Simulation summary

* dipotassium diselenide [#189]: r2SCAN calculated density 2.82 g/cm³, energy above the convex hull of competing phases -35 meV/atom, cohesion energy 2.81 eV per atom
* MgZnSb [#164]: HSE06 calculated density 4.38 g/cm³, energy above the convex hull of competing phases 109 meV/atom
* lithium magnesium germanate [#10]: HSE06 calculated band-gap energy 5.51 eV [expt.: Li2MgGeO4 (orthorhombic Pmn2_1, Pmn21): band gap = 5.47 eV (powder, 300 K, diffuse reflectance spectroscopy)]
* rock-salt europium monotelluride: r2SCAN calculated density 6.57 g/cm³, energy above the convex hull of competing phases -526 meV/atom, cohesion energy 4.19 eV per atom, density of states at the Fermi level 0.17 per eV per atom [expt.: density = 6.48 g/cm³]
* SrPbS2 [#123]: HSE06 calculated direct band gap 1.34 eV
* Li3Ag2F6 [#1]: r2SCAN net spin moment 0.00 μ_B/atom
* MnTc(BO3)2 [#148]: r²SCAN+U largest local moment 4.27 μB, saturation magnetic polarisation J_s 0.24 T, energy of the lowest non-ferromagnetic order relative to the ferromagnetic state -77.5 meV per magnetic atom
* CaAl2Se4 [#40]: r²SCAN+rVV10 net spin moment 0.00 μ_B/atom
* monoclinic lanthanum orthotantalate: r2SCAN enthalpy of formation -3.52 eV per atom
* CaVO2 [Fd-3m]: r2SCAN largest local moment 2.13 μB, saturation magnetic polarisation J_s 0.00 T, energy of the lowest non-ferromagnetic order relative to the ferromagnetic state -202 meV per magnetic atom
* Ba2CdSb2 [#36]: HSE06 calculated band-gap energy 1.05 eV
* Na3Fe4O8 [#1], element: Fe: r2SCAN principal component of the electric field gradient at the iron nucleus -4.52 10²¹ V/m², Fe quadrupolar asymmetry parameter η_Q 0.72
* Sr5CaSn3 [Imm2]: HSE06 calculated band-gap energy 0.92 eV
* AuTe2Br [Cmcm]: r²SCAN+D4 V/N 30.9 Å³/atom
* Mn3PdB4 [#6]: r2SCAN largest local moment 2.73 μB, saturation magnetic polarisation J_s 0.00 T, magnitude of the spin polarization at the Fermi level 0.0 %, energy of the lowest non-ferromagnetic order relative to the ferromagnetic state -10 meV per magnetic atom
* Rb3Cu2Ge2Cl13 [#25]: HSE06 calculated band-gap energy 0.69 eV